DFT results

Within SCAN, Na3VAs2Cl2 (Fmm2) (at 0.5 GPa) is found to have an average volume per atom of 24 A^3/atom. fluorite-type CoSi<sub>2</sub> (+1.6% (001) biaxial strain) was studied in MACE-MPA-0 (machine-learned potential) (remark: without LO-TO splitting), where its maximum zone-center phonon frequency (no LO-TO splitting) equals 333 cm-1. Within revTPSS, ordered HfGe<sub>0.5</sub>Sn<sub>0.5</sub> (No. 156) (same cell size and shape as Pb<sub>2</sub>GeSn) is found to have a near-Fermi-level density of states (DOS, window half-width ≈ 0.2 eV) of 1.536 states/eV per atom and an avg. Fermi velocity v<sub>F</sub> of 2.431 10⁵ m/s. Within r2SCAN0, Sn<sub>3</sub>HfS<sub>3</sub>Se<sub>5</sub> (No. 6) (-2.25% (001) biaxial strain) is found to have a calculated band gap of 0.0 eV. Within DFT-PBEsol, umangite (Cu<sub>3</sub>Se<sub>2</sub>) (+2.25% shear, axes [001] and [110]) is found to have an average nearest-neighbour interatomic distance of 2.411 Å, a shortest bond length from Se to its first coordination sphere of 2.387 Å and a longest Se bond length in the first coordination shell of 2.511 Å. Within PBE+D3(BJ), ordered AgGaS<sub>0.5</sub>Se<sub>1.5</sub> (No. 156) is found to have a D<sub>calc</sub> of 5.281 g cm⁻³, an average nearest-neighbour interatomic distance of 2.462 Å, an a of 3.800 Å, a unit-cell parameter c of 15.69 Å and an avg. NN distance at the Ag site (4 neighbors) of 2.561 Å. CdSn3O4 (P4mm) was studied in DFT (LDA), where its formation energy from the elements equals -1.3 eV/atom. NiFe<sub>2</sub>Rb<sub>5</sub>O<sub>6</sub> (No. 122) was studied in DFT-r2SCAN, where its magnetic moment equals 0.4 μB/atom. alpha-SnS was studied in GW (G0W0 from PBEsol), where its calculated band gap equals 1.1 eV. Measurements on it find a band gap of 1.09 eV (orthorhombic, 300 K). LiCu2SbI6 (P4/m) was studied in DFT-PBE, where its calculated direct band gap equals 0.278 eV. rock salt PbS was studied in RPBE, where its calculated direct band gap equals 0.765 eV. Experiment gives it a smallest direct gap of 0.41 eV (rocksalt, 300 K). h-BN (P63/mmc) (+2% biaxial strain in the (0001) plane, other dimensions held) was studied in rev-vdW-DF2, where its calculated direct band gap equals 3.351 eV. In experiments on BN (hexagonal (layered), P63/mmc), the smallest direct gap is 6.42 eV (film, 300 K, photocurrent excitation spectroscopy).